KFeO2 (space group I-42d, No. 122), Ag_K, 1 in every 8 substituted by HISS -> calculated maximum gap around the Fermi energy 4.610 eV, calculated gap between the highest occupied and lowest unoccupied levels 4.610 eV, net spin magnetisation per cell 0.000 μB, largest on-site spin moment 3.957 μB
(11-20) PdNiF6 surface (space group R-3, No. 148), 4.9 Å thick by DFT (PBEsol) -> largest on-site spin moment 1.585 μB
Ga6Al2N5As3 (space group P1, No. 1), Ga_As⁰ (site 2 of 3), 32-atom cell, chemical potentials of the pure elements by r2SCAN+SOC (remark: doubtful: it includes the strain energy of another functional's geometry) -> formation energy E_f 1.54 eV
(001) ZrTiN surface (space group C2/m, No. 12), 19.7 Å thick by vdW-DF-C09 -> calculated E_gap 0.00 eV
TaNbCo3Al3 (space group P4mm, No. 99), Ni_Co (next to 4 Al, 4 Co and 4 Ta), 1 in every 12 substituted by r2SCAN meta-GGA -> DOS within ~0.4 eV of EF 0.617 states/eV per atom, spin polarization P close to the Fermi level -8.78 %, net spin magnetisation per cell 13.05 μB, largest on-site spin moment 1.457 μB
YCu2Ga2 (space group I4/mmm, No. 139), V_Y⁰, supercell of 25 atoms by TM -> DOS within ~0.4 eV of EF 0.492 states/eV per atom
V4MoCr3 (space group Pmmm, No. 47), Cr_Mo⁰, supercell of 32 atoms by HSE06 hybrid DFT -> DOS within ~0.4 eV of EF 0.791 states/eV per atom
Ca2MgInO (space group P4/mmm, No. 123) by DFT (PBEsol) -> compression modulus 57 GPa
LaCo5P3 (space group Cmcm, No. 63), As_P (6-fold site), 1 in every 12 substituted by r2SCAN meta-GGA -> ΔE_sub 0.80 eV
ordered Sr0.5Ca0.5TiF6 (space group R-3m, No. 166) by DD-RSH-CAM -> calculated E_gap 10.82 eV
CuSnSb2 (space group I-42d), neutral Sn vacancy, 32-atom cell, from the pure elements by DFT (PBEsol) -> formation energy E_f 1.96 eV
Ta2MoAlN2 (space group P4/nmm, No. 129), Ga_Al, 1 in every 8 substituted by MS-PBEl -> DOS within ~0.4 eV of EF 0.298 states/eV per atom
La2Cu2O5 (space group P42/m), Hf substituting for La, 1 in 8 by DFT (PBEsol) -> DOS within ~0.4 eV of EF 0.365 states/eV per atom
RbAuSe (space group Cmcm), Pb substituting for Au, 1 in 8 by HSE06 hybrid DFT -> mean dopant-site bond length (CN = 2) 2.813 Å, relative change in volume per atom 19.53 %
Ti4SiC2As (space group P-6m2, No. 187) by r2SCAN meta-GGA -> V/N 13.1 Å³/atom
MgPbSe2 (space group P-1), neutral Se vacancy (next to 2 Mg and 4 Pb), 32-atom cell, from the pure elements by SevenNet-0 (machine-learned potential) -> formation energy E_f 1.61 eV
TaWMo5 (space group I4mm, No. 107), V_W⁰, 35-atom cell, chemical potentials of the pure elements by SG4 (remark: doubtful: it includes the strain energy of another functional's geometry) -> formation energy E_f 4.20 eV
W2Au10Zn3Pd (space group Amm2, No. 38) by DFT (PBEsol) -> DOS within ~0.4 eV of EF 0.486 states/eV per atom, mixing energy relative to WAu5Pd2 and WAu5Zn2 in the Fmmm structure -21.61 meV atom⁻¹
Mg3CdZn2S6 (space group Cm), neutral Cd-on-Zn antisite (site 2 of 2), 36-atom cell, from the pure elements by r2SCAN meta-GGA -> formation energy E_f 0.32 eV
(0001) Ta2WCo9 surface (space group P-3m1, No. 164), 18.6 Å thick by vdW-DF3-opt1 (remark: doubtful: it includes the strain energy of another functional's geometry) -> surface formation energy 3.10 J m-2
Ti4GeN3 (space group P6_3/mmc, No. 194), In_Ge, with 16.7% indium by HSE06 hybrid DFT -> DOS within ~0.4 eV of EF 0.338 states/eV per atom
(100) AlBAs2 surface (space group P-4m2, No. 115), 12.8 Å thick by r2SCAN+D3(BJ)-ATM -> CBM depth below vacuum 4.63 eV
MgLa2Y (space group P4mm), neutral La-on-Mg antisite, 32-atom cell, from the pure elements by DFT (PBEsol) -> formation energy E_f 0.67 eV
YZrBi (space group I4/mmm), (100) surface, 8.5 Å film by SevenNet-0 (machine-learned potential) -> surface formation energy 0.85 J m-2
(11-20) In2Ga2N3As surface (space group P3m1, No. 156), 3.5 Å thick by r2SCAN meta-GGA -> ionisation energy 5.58 eV
VCoSi (space group Pnma, No. 62) by PET-OMat-S (machine-learned potential) -> V/N 12.1 Å³/atom; vs lab value: volume 12.23 Å³/atom (293 K, diffraction)
KBa2BiO (space group P4/mmm, No. 123), V_Bi⁰, 40-atom cell, chemical potentials of the pure elements by HSE06 hybrid DFT (remark: doubtful: it includes the strain energy of another functional's geometry) -> formation energy E_f 3.68 eV
ScOF (space group P4_12_12, No. 92) by DD-r2SCANH -> calculated maximum gap around the Fermi energy 7.743 eV, calculated gap between the highest occupied and lowest unoccupied levels 7.743 eV
CoPdGe4 (space group R-3m, No. 166), Ga_Co, 1 in every 4 substituted by MACE-MPA-0 (machine-learned potential) -> ΔE_sub 0.94 eV
(010) Cs2BaCd2O4 surface (space group C2/m, No. 12), 5.9 Å thick by DFT (PBEsol) -> CBM depth below vacuum 1.93 eV
ordered La7In0.5Al0.5 (space group P4/mmm, No. 123), Al_i⁰, 32-atom cell, chemical potentials of the pure elements by BEEF-vdW (remark: doubtful: it includes the strain energy of another functional's geometry) -> formation energy E_f -0.13 eV
ordered GaP0.5Sb0.5 (space group P1, No. 1), Ga_i⁰, 24-atom cell, chemical potentials of the pure elements by rSCAN (remark: doubtful: it includes the strain energy of another functional's geometry) -> formation energy E_f 2.49 eV